Calculated properties

With PET-MAD-S 1.6 (machine-learned potential), we obtain for rhombohedral MgPbSeTe (No. 160) a ΔH_f of -0.87 eV per atom.
Calculations on InGaAl2P4 (P1) with DFT (PBEsol) yield a ΔH_f of -0.42 eV per atom.
Calculations on AuAl (Pm-3m) with MACE-MPA-0 (machine-learned potential) yield a ΔH_f of -0.26 eV per atom. As measured, AuAl (phase not stated) has a formation enthalpy of -77.4 kJ/mol (assumed ordered).
Calculations on NbW2MoSe8 (P-6m2) with SCAN (remark: doubtful: it includes the strain energy of another functional's geometry) yield a ΔH_f of -0.64 eV per atom.
Calculations on rhombohedral ordered Sn0.6Ge0.3Si0.1 (No. 160) with DFT (PBEsol) (remark: doubtful: it includes the strain energy of another functional's geometry) yield a ΔH_f of 0.11 eV per atom.
With r2SCAN meta-GGA, we obtain for WMoN2 (P63/mmc) (remark: doubtful: it includes the strain energy of another functional's geometry) a ΔH_f of -0.37 eV per atom.
Calculations on NbSiAs (P4/nmm) with AM05 yield a ΔH_f of -0.69 eV per atom.
With SevenNet-0 (machine-learned potential), we obtain for monoclinic lithium cuprate (No. 12) a ΔH_f of -1.27 eV per atom. As measured, Li2CuO2 (Immm) has a formation enthalpy of -778.2 kJ/mol (powder, 298 K, oxide melt drop solution calorimetry).
Calculations on ZrTaB2 (P4/mmm) with DFT (PBEsol) yield a ΔH_f of -0.55 eV per atom.
Calculations on orthorhombic Ni4PdAuMn2 (No. 47) with r2SCAN meta-GGA (remark: doubtful: it includes the strain energy of another functional's geometry) yield a ΔH_f of -0.20 eV per atom.
With LAK, we obtain for cubic PbZnAgMg (No. 216) (remark: doubtful: it includes the strain energy of another functional's geometry) a ΔH_f of 0.26 eV per atom.
With DFT-LDA, we obtain for SnO (F-43m) a ΔH_f of -0.84 eV per atom. Measurements on SnO (P4/nmm) find a formation enthalpy of -285.8 kJ/mol (298 K).
With DFT (PBEsol), we obtain for orthorhombic PdPtSi (No. 38) a ΔH_f of -0.74 eV per atom.
With MACE-MPA-0 (machine-learned potential), we obtain for trigonal Ga2YLaO6 (No. 156) a ΔH_f of -2.48 eV per atom.
Calculations on monoclinic ReMoS4 (No. 8) with r2SCAN+rVV10 (remark: doubtful: it includes the strain energy of another functional's geometry) yield a ΔH_f of -0.73 eV per atom.
Calculations on orthorhombic InMnDy (No. 62) with DFT (PBE) yield a ΔH_f of -0.14 eV per atom.
With DFT (PBEsol), we obtain for cubic ordered Si0.5Sn0.5 (No. 221) (remark: doubtful: it includes the strain energy of another functional's geometry) a ΔH_f of 0.40 eV per atom.
With r2SCAN meta-GGA, we obtain for rhombohedral GaInCuO4 (No. 160) (remark: doubtful: it includes the strain energy of another functional's geometry) a ΔH_f of -1.54 eV per atom.
With PET-OMat-S (machine-learned potential), we obtain for Na2Co3P2Cl2 (C2/c) a ΔH_f of -0.47 eV per atom.
With DFT (PBEsol), we obtain for monoclinic ordered In0.75Ga0.25Sb (No. 8) a ΔH_f of -0.07 eV per atom.
Calculations on orthorhombic HfSc2MgO6 (No. 44) with SevenNet-l3i5+D3(BJ) (machine-learned potential) yield a ΔH_f of -3.28 eV per atom.
Calculations on wolframite-type scandium tantalate with r2SCAN meta-GGA (remark: doubtful: it includes the strain energy of another functional's geometry) yield a ΔH_f of -3.51 eV per atom.
Calculations on hexagonal aluminum nitride (No. 194) with r2SCAN+rVV10 (remark: doubtful: it includes the strain energy of another functional's geometry) yield a ΔH_f of -1.42 eV per atom. Experiment gives AlN (P63mc) a formation enthalpy of -318 kJ/mol, or -1.65 eV/atom (298 K, Kubaschewski thermochemical tables).
Calculations on antiperovskite SnSc3C with PET-OMat-S (machine-learned potential) yield a ΔH_f of -0.81 eV per atom.